Computed values

Cs₂Sr₂STe₂ (C2/m) | r2SCAN | volume per atom 46.9 Å³ per atom
Ta4Mo3 (R-3m) | EAM (force field) | volume per atom 16.9 Å³ per atom
KAg2PSe4 (I-42m) | HSE06 | volume per atom 26.7 Å³ per atom
LaAgZn2 (Fm-3m) | r2SCAN | volume per atom 20.7 Å³ per atom
Mg₄ZnSe₅ (R3m) | PBEsol | volume per atom 25.4 Å³ per atom
FeCu4Se2S2 (Fmm2) | r2SCAN | volume per atom 17.9 Å³ per atom
Sc4AuGa3 (P4/mmm) | PBEsol | volume per atom 18.4 Å³ per atom
NaDySe2 (R-3m) | PBEsol | volume per atom 24.9 Å³ per atom
MgS (I-43m) | PBEsol | volume per atom 28.4 Å³ per atom; vs measured: MgS (Fm-3m): volume 17.61 Å³/atom (diffraction)
Al₆NP₃As₂ (Pm) | GFN1-xTB (tight binding) | volume per atom 19.8 Å³ per atom
TaGe (P213) | PBEsol | volume per atom 16.4 Å³ per atom
CdHgTe₂ (P2₁/c) | PET-OMat-S+D3(BJ) (machine-learned potential) | volume per atom 32.3 Å³ per atom